DFT results

Sc3CoC4(010) slab [Immm, No. 71], film 4.3 angstroms in thickness
functional: GGA-PBEsol
calculated band gap: 0.00 eV
experimental value: bulk Sc3CoC4 (Immm): band gap = 0 eV (a metal, no gap)

ZnAl2 [Immm], (001) surface, 4.2 Å film
functional: LDA
calculated band gap: 0.00 eV

calcium diantimonide(010) slab [P2_1/m, No. 11], film 8.6 angstroms in thickness
functional: r²SCAN
calculated band gap: 0.00 eV
experimental value: bulk CaSb2 (P21/m): band gap = 0 eV (a metal, no gap)

cadmium selenide, (10-10) thin film, thickness of about 11 Å, with substitution of the outermost Se by Te
functional: r²SCAN
calculated band gap: 1.11 eV

β-germanium nitride
functional: HSE06@PBE
calculated band gap: 3.61 eV

yttrium monochloride [R-3m, No. 166], 2D slab, number of layers: 2
functional: GGA-PBE
calculated band gap: 0.00 eV

GaBAsSb(11-20) slab [R3m, No. 160], film 5.7 angstroms in thickness
functional: GGA-PBE
calculated band gap: 0.00 eV

D019 Mg3Sn(0001) slab, film 7.7 angstroms in thickness
functional: r²SCAN
calculated band gap: 0.00 eV

cubic Sr2NiWO6 [Fm-3m]
functional: HSE
calculated band gap: 3.96 eV
experimental value: Sr2NiWO6 (I4/m): band gap = 3.3 eV (powder, UV-vis diffuse reflectance)

CaLaCd2, (110) thin film, around 11 Å in thickness
functional: r²SCAN
calculated band gap: 0.00 eV

In4AlAs5 [R3m], (11-20) surface, 6.4 Å film
functional: GGA-PBEsol
calculated band gap: 0.38 eV

gold(111) slab, film 4.7 angstroms in thickness
functional: r²SCAN+D3(BJ)
calculated band gap: 0.00 eV
experimental value: bulk Au (Fm-3m): band gap = 0 eV (a metal, no gap)